Simulation summary

VInF3 [Pm-3m, cubic], -3% biaxial strain in the (111) plane
functional: LDA (VWN)
largest atomic spin magnetic moment: 2.321 μB

copper molybdate-III, -3% biaxial strain in the (010) plane
functional: DFT-r2SCAN
remark: not the ground state; doubtful: two programs disagree under PBEsol
largest atomic spin magnetic moment: 0.685 μB
strain energy Es: 13.45 meV per atom
avg. in-plane stress (+ = tension): -6.696 GPa

RbFeS2 [C2/c, monoclinic]
functional: GAM
largest atomic spin magnetic moment: 3.279 μB
expt.: ordered moment 1.83 μB (for Fe)

ZrVSi2O7 [C2, monoclinic]
functional: DFT-r2SCAN
largest atomic spin magnetic moment: 2.388 μB

BaSrLaRuO6 [R3, rhombohedral], +1.5% uniaxial strain along [11-20]
functional: DFT-r2SCAN
remark: not the ground state
largest atomic spin magnetic moment: 1.824 μB
strain energy Es: 1.248 meV per atom
axial stress under uniaxial loading (tensile positive): 1.786 GPa

Ti3RhCo2 [P4/mmm, tetragonal]
functional: DFT-PBEsol
remark: doubtful
largest atomic spin magnetic moment: 0.497 μB

chalcopyrite AgFeSe2
functional: DFT-PBEsol
largest atomic spin magnetic moment: 2.979 μB

Ba2HoSbO6 [Fm-3m]
functional: DFT-r2SCAN
remark: not the ground state
largest atomic spin magnetic moment: 3.911 μB

CaMnS2O8 [C2/m, monoclinic]
functional: optB88-vdW
largest atomic spin magnetic moment: 4.506 μB

Li2RuBr6 [R-3, rhombohedral]
functional: r²SCAN+rVV10
largest atomic spin magnetic moment: 1.436 μB

HfVSi2O7 [C2, monoclinic], at 4.5 GPa
functional: BEEF-vdW
largest atomic spin magnetic moment: 2.631 μB

Ba2V3O9 [P21], -1% biaxial strain in the (001) plane
functional: r²SCAN+rVV10
largest atomic spin magnetic moment: 0.767 μB
strain energy Es: 1.174 meV per atom
avg. in-plane stress (+ = tension): -1.292 GPa

RbFeSe2 [C2/c, monoclinic]
functional: PBEsol+SOC
largest atomic spin magnetic moment: 3.055 μB
largest absolute orbital contribution to an atom's magnetic moment: 0.077 μB
expt.: ordered moment 2.66 μB (powder, for Fe, neutron diffraction)

NiAlF6 [C2/m, monoclinic]
functional: DFT-HSE06
largest atomic spin magnetic moment: 0.913 μB

Sr2LaFeO6 [Fm-3m, cubic]
functional: DFT-r2SCAN
remark: not the ground state
largest atomic spin magnetic moment: 2.569 μB

TiWS2Te2 [P-6m2], -1% uniaxial strain along [11-20]
functional: DFT (LDA)
largest atomic spin magnetic moment: 0.131 μB

Mn3ZnS2Te2 [R3m, rhombohedral]
functional: DFT-r2SCAN
remark: not the ground state
largest atomic spin magnetic moment: 4.521 μB

La6CoO12 [R-3, rhombohedral]
functional: optB88-vdW
largest atomic spin magnetic moment: 1.530 μB

Rb4IrO4 [C2/m, monoclinic]
functional: SCAN0
largest atomic spin magnetic moment: 1.769 μB

Na2MnSnS4 [I-4, tetragonal]
functional: DFT (LDA)
largest atomic spin magnetic moment: 4.058 μB

Fe2As2O7 [C2/m], on the lattice of Fe2P2O7
functional: mTASK
largest atomic spin magnetic moment: 3.740 μB

NiSnF6 [R-3], -2% uniaxial strain along [0001]
functional: DFT-PBEsol
largest atomic spin magnetic moment: 1.688 μB
strain energy Es: 0.921 meV per atom
axial stress under uniaxial loading (tensile positive): -1.102 GPa

Rb2CuBr3Cl [Amm2]
functional: DFT (LDA)
remark: not the ground state
largest atomic spin magnetic moment: 0.000 μB

Rb2TaMnF6 [Fm-3m, cubic]
functional: DFT-HSE06
largest atomic spin magnetic moment: 4.444 μB